rhombohedral SrPd4O8 (R-3m, no. 166) / r2SCAN / D(E) averaged from about 0.4 eV below to about 0.4 eV above EF 0.777 states/eV per atom
BaRhF6 (R-3m) / AM05 (remark: doubtful: the smearing may have much effect on the result) / spin polarization P close to the Fermi level -91.47 % / largest on-site spin moment 0.591 Bohr magnetons
rhombohedral Ta4Co7Ag (R-3m, no. 166) / r2SCAN / cell length a 4.765 Å / c-axis lattice parameter 24.63 Å / density 12.80 g/cm³ / average nearest-neighbour interatomic distance 2.522 Å / shortest center-to-vertex distance in the Co coordination polyhedron 2.361 Å / maximum first-shell Co–neighbour separation r_max 2.539 Å
ZnSe (P63/mmc) / PBEsol / mean atomic volume 22.2 Å3/atom [measured: ZnSe (F-43m): volume = 22.55 Å³/atom (diffraction)]